- cubic Laves phase HfZn2: PBE+D3 longitudinal speed of sound 4.44 km/s, transverse speed of sound 2.50 km/s, Debye temperature 329 K; vs experimental value: Debye temperature = 289 K (calorimetric, low-temperature thermal measurement)
- rock-salt RbCl: MS2 longitudinal speed of sound 3.15 km/s, transverse speed of sound 1.74 km/s, Debye temperature 169 K; vs experimental value: longitudinal speed of sound = 3.074 km/s (rock salt, 298 K, Hill average of single-crystal elastic constants, ultrasonic pulse), transverse speed of sound = 1.657 km/s (NaCl structure, polycrystal, derived from elastic constants and density, VRH average), Debye temperature = 166.9 K (rock salt, 300 K, from elastic constants, Hill average of single-crystal elastic constants, resonance)
- chalcopyrite ZnGeAs2 [I-42d, #122]: rVV10 longitudinal speed of sound 4.56 km/s, transverse speed of sound 2.64 km/s, Debye temperature 300 K; vs experimental value: transverse speed of sound = 2.73 km/s, Debye temperature = 263 K (from elastic constants)
- Ti3SiC2 [P63/mmc]: r2SCAN+D3 longitudinal speed of sound 9.42 km/s, transverse speed of sound 5.80 km/s, Debye temperature 836 K; vs experimental value: longitudinal speed of sound = 9100 m/s, or 9.1 km/s (312 MAX phase), transverse speed of sound = 5.61 km/s (polycrystal), Debye temperature = 608 K (312 MAX phase, diffraction)
- full-Heusler Ni2ZrSn: vdW-DF2 longitudinal speed of sound 4.54 km/s, transverse speed of sound 2.07 km/s, Debye temperature 267 K; vs experimental value: Debye temperature = 318 K (calorimetric, low-temperature specific heat)
- A15 V3Ga: optB88-vdW longitudinal speed of sound 5.25 km/s, transverse speed of sound 1.27 km/s, Debye temperature 180 K; vs experimental value: Debye temperature = 310 K (0 K, calorimetric, argon-quenched from 1250 °C)
- PtHg2 [P4/mmm, #123]: vdW-DF2 longitudinal speed of sound 2.31 km/s, transverse speed of sound 0.916 km/s, Debye temperature 98.0 K; vs experimental value: Debye temperature = 167 K (tetragonal, 199Hg Mössbauer recoil-free fraction)
- Y3Fe5O12 garnet: r2SCAN+D3 longitudinal speed of sound 7.17 km/s, transverse speed of sound 3.81 km/s, Debye temperature 558 K; vs experimental value: longitudinal speed of sound = 7.193 km/s (garnet, cubic, 293 K, Hill average of single-crystal constants, ultrasonic pulse), transverse speed of sound = 3.886 km/s (garnet, cubic, 293 K, Hill average of single-crystal constants, ultrasonic pulse), Debye temperature = 600 K
- Hf2InC MAX phase [P63/mmc]: optB86b-vdW longitudinal speed of sound 4.82 km/s, transverse speed of sound 2.90 km/s, Debye temperature 367 K; vs experimental value: Debye temperature = 330 K (211 MAX phase, calorimetric)
- Co2Al5 [P6_3/mmc, #194]: vdW-DF-cx longitudinal speed of sound 7.53 km/s, transverse speed of sound 4.46 km/s, Debye temperature 616 K; vs experimental value: Debye temperature = 601 K (single crystal, calorimetric, relaxation calorimetry)
- shandite-type Co3Sn2S2: rev-vdW-DF2 longitudinal speed of sound 5.09 km/s, transverse speed of sound 2.86 km/s, Debye temperature 380 K
- Ti2AlC MAX phase [P63/mmc]: AM05 longitudinal speed of sound 8.66 km/s, transverse speed of sound 5.43 km/s, Debye temperature 746 K; vs experimental value: longitudinal speed of sound = 8.59 km/s (polycrystal, resonant ultrasound spectroscopy), transverse speed of sound = 5.3 km/s (by ultrasonic pulse echo, on a polycrystal), Debye temperature = 741 K (polycrystal, from elastic constants, resonant ultrasound spectroscopy)
- YNi2B2C [I4/mmm, #139]: BEEF-vdW longitudinal speed of sound 6.73 km/s, transverse speed of sound 3.44 km/s, Debye temperature 512 K; vs experimental value: Debye temperature = 490 K (calorimetric, specific heat)
- Laves phase CsBi2 [Fd-3m, #227]: revTPSS longitudinal speed of sound 2.43 km/s, transverse speed of sound 1.26 km/s, Debye temperature 125 K; vs experimental value: Debye temperature = 123 K (single crystal, calorimetric, low-temperature specific heat)
- rock-salt LaN [Fm-3m, #225]: SCAN longitudinal speed of sound 5.78 km/s, transverse speed of sound 3.25 km/s, Debye temperature 407 K; vs experimental value: Debye temperature = 300 K (B1, calorimetric, computed per mole of metal atoms, not per mole of all atoms, low-temperature specific heat)
- θ-Fe4Al13 [C2/m, #12]: PBE+D3 longitudinal speed of sound 7.78 km/s, transverse speed of sound 4.56 km/s, Debye temperature 624 K
- rhombohedral Bi2Se3 [R-3m, #166]: revTPSS longitudinal speed of sound 2.29 km/s, transverse speed of sound 1.40 km/s, Debye temperature 137 K; vs experimental value: Debye temperature = 180 K
- Cu: revPBE longitudinal speed of sound 4.74 km/s, transverse speed of sound 2.37 km/s, Debye temperature 337 K; vs experimental value: longitudinal speed of sound = 4.7 km/s (polycrystal, 293 K), transverse speed of sound = 2.26 km/s (polycrystal, 293 K), Debye temperature = 315 K (3-layer polytype, calorimetric, Debye curve matched to heat capacity at half of 3R)
- layered perovskite Sr2RuO4 [I4/mmm]: BEEF-vdW longitudinal speed of sound 6.05 km/s, transverse speed of sound 3.35 km/s, Debye temperature 459 K; vs experimental value: Debye temperature = 414 K (polycrystal, calorimetric)
- Ti2AlN [P6_3/mmc, #194]: rev-vdW-DF2 longitudinal speed of sound 8.59 km/s, transverse speed of sound 5.26 km/s, Debye temperature 734 K; vs experimental value: longitudinal speed of sound = 8553 m/s (211 MAX phase), transverse speed of sound = 5.328 km/s (polycrystal, resonant ultrasound spectroscopy), Debye temperature = 761 K (211 MAX phase, calorimetric)
- AuCu3-type YbIn3: PBE+D3 longitudinal speed of sound 3.27 km/s, transverse speed of sound 1.93 km/s, Debye temperature 220 K
- spinel LiTi2O4: RPBE longitudinal speed of sound 7.71 km/s, transverse speed of sound 4.32 km/s, Debye temperature 639 K; vs experimental value: Debye temperature = 685 K (spinel, 10 K, calorimetric, specific heat T^3 term)
- berthierite (FeSb2S4): r2SCAN+D4 longitudinal speed of sound 3.91 km/s, transverse speed of sound 2.29 km/s, Debye temperature 266 K; vs experimental value: Debye temperature = 247 K (orthorhombic berthierite, ceramic, calorimetric, heat capacity below 6 K)
- hcp Cd: AM05 longitudinal speed of sound 3.17 km/s, transverse speed of sound 1.72 km/s, Debye temperature 199 K; vs experimental value: longitudinal speed of sound = 2.78 km/s (plate (bulk) velocity), transverse speed of sound = 1.5 km/s (polycrystal, 293 K), Debye temperature = 209 K (low-temperature value)